Simulation summary

Task: estimate the r²SCAN+rVV10 result for hexagonal EuAuSb (europium gold antimonide) (space group P6$_3$/mmc, #194).
Answer: reflectance at 450 nm 49 %, reflectance at 550 nm 52 %, reflectance at 633 nm 50 % and reflectance at 650 nm 49 %

Q: What does r2SCAN give for triclinic C$_{17}$H$_{19}$ClN$_2$Ti (space group P$\bar{1}$, #2)?
A: The non-SOC r2SCAN band gap is 1.62 eV.

Task: estimate the r2SCAN result for cubic gadolinium stannate (space group Fd$\bar{3}$m, #227).
Answer: G 98.6 GPa, Young's modulus (Y) 251 GPa, Poisson's ratio ν 0.27, crystallographic density D$_x$ 7.67 g/cc, bulk modulus −V(∂P/∂V) 184 GPa and A^U 0.00
When it is measured, the bulk modulus is 192.8 GPa (powder, ultrasonic resonance).

Q: What does r²SCAN+rVV10 give for monoclinic C$_{11}$H$_{11}$N$_3$O$_3$ (space group P2$_1$, #4)?
A: The energy separation between the two highest valence bands is 0.01 eV.

Q: What does r²SCAN+rVV10 give for Tl2(HF2)F (space group Immm)?
A: The electron effective mass is 0.59 mₑ.

Task: estimate the r2SCAN result for Fe2CoNi5 (space group Pbam).
Answer: formation energy -0.12 eV per atom

Q: What does r²SCAN+U give for CoF3 (space group C2/c)?
A: The largest on-site spin moment (sphere-integrated) is 3.11 Bohr magnetons, the avg. spin splitting (VBM − 1 eV to VBM) is 0.061 eV, the average spin splitting in the lowest 1 eV of unoccupied states is 0.029 eV and the relative energy of the lowest-lying non-altermagnetic spin structure (lowest altermagnet taken as zero) is 35 meV per magnetic atom.
When CoF3 (rhombohedral VF3 type, R-3c) is measured, the ordered moment is 4.4 μB (for Co, neutron diffraction).

Q: What does r2SCAN give for ZnMnAlS4 (space group Imma)?
A: The μ$_{0M}$ is 0.37 T and the DOS spin polarization at E$_F$ is 100 %.

Task: estimate the r2SCAN result for Ag5Au6Ga (space group Cmmm).
Answer: mean atoms-in-molecules (AIM) basin volume for Ag 15.8 Å^3, mean atoms-in-molecules (AIM) basin volume for Au 19.1 Å^3 and mean atoms-in-molecules (AIM) basin volume for Ga 13.5 Å^3

Q: What does r2SCAN give for trigonal YGaGe (yttrium gallium germanide) (space group P3m1, #156)?
A: The mean net atomic charge of Y from Bader analysis is 1.61 e, the mean net atomic charge of Ga from Bader analysis is -0.50 e and the mean net atomic charge of Ge from Bader analysis is -1.12 e.

Task: estimate the r2SCAN result for Hf2AlN (space group R-3m).
Answer: interband imaginary permittivity ε″ at 3 eV 17 and interband imaginary permittivity ε″ at 5 eV 5.8

Q: What does HSE06 give for monoclinic As1 F3 I1 (space group Pc, #7)?
A: The computed fundamental gap including spin–orbit effects is 0.00 eV.

Q: What does HSE06 give for cubic Rb$_2$KRhF$_6$ (rubidium potassium rhodium fluoride) (space group Fm$\bar{3}$m, #225)?
A: The computed band gap E$_g$ is 4.72 eV.

Q: What does r²SCAN + SOC give for Ba6N3H2Cl (space group P-3m1)?
A: The valence-band spin splitting is 0.00 meV, the linear-in-k valence-band spin-splitting parameter is 0.00 eV Å, the conduction-band spin splitting Δ$_c$ is 0.00 meV and the conduction-band spin-splitting constant α is 0.00 eV Å.

Task: estimate the r2SCAN result for orthorhombic B2 Be2 Eu1 O6 (space group Fddd, #70).
Answer: electron effective mass along the a axis 0.36 mₑ, b-axis electron effective mass 0.55 mₑ and effective mass of electrons along the crystallographic c axis 0.68 mₑ

Q: What does r2SCAN give for tetragonal Ta-W-Mo compound TaW$_6$Mo (space group P4/mmm, #123)?
A: The formation energy is -0.06 eV per atom.